Computed values

LDA predicts that C11b Ti2Pd (-1.5% uniaxial strain along [100]) (remark: without LO-TO splitting) has an ω_max(Γ) of 324 cm-1.

PET-OMAD-S+D3(BJ) (machine-learned potential) predicts that trigonal Li2BaCaSb2 (P-3m1, #164) (remark: without LO-TO splitting) has an ω_max(Γ) of 385 cm-1.

LDA gives CoTe5 (P2/m) (at 3 GPa) (remark: without LO-TO splitting) an ω_max(Γ) of 249 cm-1.

r²SCAN predicts that rhombohedral CdInAsS (R3m, #160) (remark: without LO-TO splitting) has an ω_max(Γ) of 273 cm-1.

GGA-PBEsol gives In3Al4P4As3 (R3m) (at 1 GPa) (remark: without LO-TO splitting) an ω_max(Γ) of 450 cm-1.

r²SCAN predicts that rhombohedral PbLa2SnO6 (R3, #146) (remark: without LO-TO splitting) has an ω_max(Γ) of 577 cm-1.

r²SCAN predicts that orthorhombic Rb2PtSe2 (Immm, #71) (remark: without LO-TO splitting) has an ω_max(Γ) of 211 cm-1.

vdW-DF2 gives wurtzite InAs (P63mc) (remark: without LO-TO splitting) an ω_max(Γ) of 184 cm-1. In the lab, InAs (P63mc) shows a highest zone-centre phonon of 217.2 cm⁻¹ (nanostructure, 78 K, Raman scattering).

HSE predicts that rhombohedral Ba4MgTe5 (R-3m, #166) (remark: without LO-TO splitting) has an ω_max(Γ) of 200 cm-1.

PET-OMat-S (machine-learned potential) gives tetragonal Nb2SiP (P4mm, #99) (remark: without LO-TO splitting) an ω_max(Γ) of 357 cm-1.

GGA-PBEsol gives tetragonal K2CdGeO4 (I-4, #82) (remark: without LO-TO splitting) an ω_max(Γ) of 723 cm-1.

SevenNet-0 (machine-learned potential) gives Sr3AsSb (Pmmn) (remark: without LO-TO splitting) an ω_max(Γ) of 134 cm-1.

PET-OMAD-S (machine-learned potential) predicts that hexagonal ScRh3B2 (P6/mmm, #191) (+4.5% shear strain between [0001] and [1-100]) (remark: without LO-TO splitting) has an ω_max(Γ) of 666 cm-1.

GGA-PBEsol predicts that Na2KPO4 (I-42m) (remark: without LO-TO splitting) has an ω_max(Γ) of 979 cm-1.

PET-OMat-S (machine-learned potential) predicts that trigonal Ga2AlPAs2 (P3m1, #156) (remark: without LO-TO splitting) has an ω_max(Γ) of 397 cm-1.

r²SCAN gives monoclinic AuAlS2 (C2/c, #15) (-1.5% biaxial strain in the (001) plane) (remark: without LO-TO splitting) an ω_max(Γ) of 457 cm-1.

r²SCAN predicts that CuO (P42/mmc) (+4.5% biaxial strain in the (100) plane, other dimensions held) (remark: without LO-TO splitting) has an ω_max(Γ) of 440 cm-1. When unstrained CuO (monoclinic (tenorite), C2/c) is measured, the highest zone-centre phonon is 625 cm⁻¹ (powder, 300 K, Raman spectroscopy).

BEEF-vdW predicts that tetragonal Co3Ga2Al (P4/mmm, #123) (remark: without LO-TO splitting) has an ω_max(Γ) of 354 cm-1.

GGA-PBEsol gives SiO2 (C2221) (remark: without LO-TO splitting) an ω_max(Γ) of 1234 cm-1. Experimentally, SiO2 (P42/mnm) has a highest zone-centre phonon of 966.2 cm⁻¹ (Raman).

GGA-PBEsol gives cubic Rb2PbZnF6 (Fm-3m, #225) (remark: without LO-TO splitting) an ω_max(Γ) of 475 cm-1.

GGA-PBEsol gives orthorhombic Cu2SnTe3 (Imm2, #44) (+2% biaxial strain in the (010) plane) (remark: without LO-TO splitting) an ω_max(Γ) of 178 cm-1.

GGA-PBEsol gives tetragonal LiMgLaPd2 (I-4m2, #119) (remark: without LO-TO splitting) an ω_max(Γ) of 389 cm-1.

optB88-vdW predicts that triclinic LuBr2Cl (P1, #1) (remark: without LO-TO splitting) has an ω_max(Γ) of 250 cm-1.

HSE predicts that tetragonal NbAu2Ag (P4/mmm, #123) (remark: without LO-TO splitting) has an ω_max(Γ) of 193 cm-1.